DFT results

crystal & symmetry & system & method & remark & top zone-centre optical mode [cm⁻¹] & measured \\
\hline
TaRuN2 & P-3m1 & - & PET-OMat-S (machine-learned potential) & without LO-TO splitting & 570 & - \\
KCuH3 & I4/mcm & +1.5% biaxial strain in the (001) plane & GGA-PBE & without LO-TO splitting & 1551 & - \\
Sc$_2$AlN$_3$ & #12 & - & PET-OMAD-S (machine-learned potential) & without LO-TO splitting & 744 & - \\
BaHgAs & #194 & - & PET-OMAD-S (machine-learned potential) & without LO-TO splitting & 125 & - \\
Ni$_2$Co$_3$AgAl$_6$ & #164 & - & PET-OMat-S (machine-learned potential) & without LO-TO splitting & 334 & - \\
copper(II) bromide & #164 & - & r²SCAN+rVV10 & without LO-TO splitting & 175 & - \\
In$_3$GaSe$_3$S & #156 & - & PET-OMat-S+D3(BJ) (machine-learned potential) & without LO-TO splitting & 269 & - \\
Zn$_4$SSe$_2$Te & #8 & - & Stillinger-Weber (force field) & without LO-TO splitting & 429 & - \\
2H delafossite silver indium oxide & - & - & MACE-MPA-0 (machine-learned potential) & without LO-TO splitting & 552 & AgInO2 (3-layer polytype, R-3m): highest zone-centre phonon 614 cm⁻¹ (powder, Raman) \\
In$_4$TeSe$_2$S & #156 & - & PET-MAD-S 1.6+D3(BJ) (machine-learned potential) & without LO-TO splitting & 259 & - \\
δ′-LiAl$_3$ & - & +1.5% strain along [111], no Poisson relaxation & LDA & without LO-TO splitting & 378 & - \\
La$_4$NiOS$_6$ & #186 & - & PET-OMat-S (machine-learned potential) & without LO-TO splitting & 362 & - \\
LiAg$_2$Ga & #225 & same cell size and shape as LiAg$_2$Al & PBE+D3 & without LO-TO splitting & 357 & - \\
InGaSb2 & P3m1 & - & LDA & without LO-TO splitting & 212 & - \\
InGaSe$_2$ & - & ultrathin sheet, -1.6% in-plane uniaxial strain perpendicular to the shortest lattice vector & GGA-PBE & without LO-TO splitting & 263 & - \\
Ge$_3$Si & #187 & -2% [0001] uniaxial strain & GGA-PBEsol & without LO-TO splitting & 465 & - \\
Sc$_2$Al$_3$BN$_6$ & #8 & - & SevenNet-0 (machine-learned potential) & without LO-TO splitting & 887 & - \\
NbRu$_{11}$ & #155 & - & GFN1-xTB (tight binding) & without LO-TO splitting & 224 & - \\
Cd$_3$SnS$_2$Se$_2$ & #156 & - & MACE-MPA-0 (machine-learned potential) & without LO-TO splitting & 252 & - \\
cubic strontium titanate & #221 & -1% [001] uniaxial strain & GGA-PBEsol & without LO-TO splitting & 554 & unstrained SrTiO3 (cubic perovskite, Pm-3m): highest zone-centre phonon 546 cm⁻¹ (earlier experimental reports) \\
Mg$_2$PCl & #160 & -2.4% (0001) biaxial strain & MACE-MPA-0 (machine-learned potential) & without LO-TO splitting & 413 & - \\
Ag$_3$Au$_3$Sn$_2$ & #6 & - & PET-OMat-S (machine-learned potential) & without LO-TO splitting & 131 & - \\
CsLiCrO4 & F-43m & -1.5% biaxial strain in the (111) plane & PET-MAD-S 1.6 (machine-learned potential) & without LO-TO splitting & 933 & - \\
Nowotny–Juza lithium zinc nitride & - & -0.8% (110) biaxial strain & PBE+D3 & without LO-TO splitting & 524 & - \\